crystal  symmetry  system  theory  result  observed
β-tin Si(001) surface  I4_1/amd  6.6 Å film  PBEsol  electronic DOS in a window of about ±0.4 eV centered on the Fermi energy 0.396 states/eV per atom  -
α-GeS  -  two-dimensional structure, 2 layers  rev-vdW-DF2  computed E_gap 1.40 eV  GeS (Pnma): band gap = 1.6 eV (nanostructure, 60 layers, absorption edge)
β-BiI  -  Br on the I site (Br_I) (site 1 of 2), 1 in 12  HSEsol  computed maximum gap around the Fermi energy 0.935 eV; computed electronic gap between occupied and empty levels 0.935 eV  BiI (C2/m): band gap = 0.14 eV (ARPES on cleaved)
wurtzite BeTe  P6_3mc  Bi on the Te site (Bi_Te), 1 in 18  PBEsol  energy of substitution 2.29 eV  -